{"compound": "Nb6MoW2Pt3", "space_group": "Immm", "method": "DFT-PBEsol", "volume per atom [A^3/atom]": 16}
{"compound": "Sc2AsBi", "space_group": "P63/mmc", "system": "at 1.5 GPa", "method": "DFT (LDA)", "volume per atom [A^3/atom]": 22}
{"compound": "TiTa2Al4", "space_group": "I4/mmm", "method": "SevenNet-0 (machine-learned potential)", "volume per atom [A^3/atom]": 18}
{"compound": "K2BaPtO4", "space_group": "I-4m2", "method": "r2SCAN+D3(BJ)-ATM", "volume per atom [A^3/atom]": 17}
{"compound": "KCsLiVTe4", "space_group": "I-4", "method": "SCAN+rVV10", "volume per atom [A^3/atom]": 38}
{"compound": "ordered Na0.8Li0.2I", "space_group": "R-3m", "method": "DFT-r2SCAN", "volume per atom [A^3/atom]": 32}
{"compound": "MgZn2O3", "space_group": "I4/mmm", "system": "+1.6% biaxial strain in the (001) plane", "method": "DFT-PBEsol", "volume per atom [A^3/atom]": 10}
{"compound": "CaGa2SiN4", "space_group": "I-42m", "system": "at 3 GPa", "method": "DFT-PBEsol", "volume per atom [A^3/atom]": 11}
{"compound": "SrPd2In", "space_group": "P6_3/mmc", "system": "-1% uniaxial strain along [11-20]", "method": "DFT-PBEsol", "volume per atom [A^3/atom]": 23}
{"compound": "wurtzite gallium(III) phosphide", "experiment": "GaP (F-43m): volume 20.24 Å³/atom (diffraction)", "method": "DFT (LDA)", "volume per atom [A^3/atom]": 20}
{"compound": "Ca2MnNi2", "space_group": "C2/m", "method": "DFT-r2SCAN", "volume per atom [A^3/atom]": 20}
{"compound": "Y4Zr3ScP4", "space_group": "C2/m", "method": "MACE-MPA-0 (machine-learned potential)", "volume per atom [A^3/atom]": 21}
{"compound": "GaAl2Sb3", "space_group": "P3m1", "system": "at 2 GPa", "method": "DFT (LDA)", "volume per atom [A^3/atom]": 27}
{"compound": "Ba5Bi2OS", "space_group": "P4/mmm", "method": "DFT-PBEsol", "volume per atom [A^3/atom]": 36}
{"compound": "La2AgIn3", "space_group": "P3m1", "method": "AM05", "volume per atom [A^3/atom]": 27}
{"compound": "VMnAl2", "space_group": "F-43m", "system": "-2% uniaxial strain along [110]", "method": "DFT-PBEsol", "volume per atom [A^3/atom]": 13}
{"compound": "Ba2Sc2P2N", "space_group": "I4/mmm", "method": "DFT-PBEsol", "remark": "doubtful", "volume per atom [A^3/atom]": 26}
{"compound": "La2PdCuGe2", "space_group": "P-6m2", "system": "+0.8% uniaxial strain along [1-100]", "method": "DFT-PBEsol", "volume per atom [A^3/atom]": 22}
{"compound": "HfAl2Si", "space_group": "I-4m2", "method": "OFR2", "volume per atom [A^3/atom]": 16}
{"compound": "Nb3W2Mo", "space_group": "P2/m", "method": "DFT-PBEsol", "volume per atom [A^3/atom]": 16}
{"compound": "Y3InN", "space_group": "Pm-3m", "system": "+1.5% biaxial strain in the (001) plane", "method": "DFT-HSE06", "volume per atom [A^3/atom]": 23}
{"compound": "Ge2SeS", "space_group": "Pmc21", "method": "rVV10", "volume per atom [A^3/atom]": 24}
{"compound": "PdPt5Ag2", "space_group": "P2/m", "method": "PET-OMAD-S (machine-learned potential)", "volume per atom [A^3/atom]": 15}
{"compound": "Sn3SSe2Te3", "space_group": "P3m1", "method": "rVV10", "volume per atom [A^3/atom]": 29}
{"compound": "Sr2RuH6", "space_group": "Fm-3m", "experiment": "volume 12.19 Å³/atom (diffraction)", "method": "r2SCAN+D3(BJ)-ATM", "volume per atom [A^3/atom]": 12}
{"compound": "ordered NbSi0.75Ge0.25Se", "space_group": "I-42m", "method": "optPBE-vdW", "volume per atom [A^3/atom]": 19}
{"compound": "GeSi2", "space_group": "P-3m1", "system": "at 0.5 GPa", "method": "SCAN", "volume per atom [A^3/atom]": 21}
{"compound": "La3FeSb", "space_group": "P4mm", "method": "SCAN", "volume per atom [A^3/atom]": 28}
{"compound": "Sc4AsSe3", "space_group": "Cmmm", "system": "+1% biaxial strain in the (001) plane", "method": "r2SCAN+rVV10", "volume per atom [A^3/atom]": 21}
{"compound": "InPS4", "space_group": "I-4", "experiment": "volume 23.87 Å³/atom (diffraction)", "method": "TM", "volume per atom [A^3/atom]": 24}
{"compound": "ordered Ga0.25Al0.75As0.75Sb0.25", "space_group": "P3m1", "system": "+1.2% biaxial strain in the (0001) plane", "method": "DFT-HSE06", "volume per atom [A^3/atom]": 25}
{"compound": "AlB6N4P3", "space_group": "R3m", "method": "DFT-r2SCAN", "volume per atom [A^3/atom]": 9}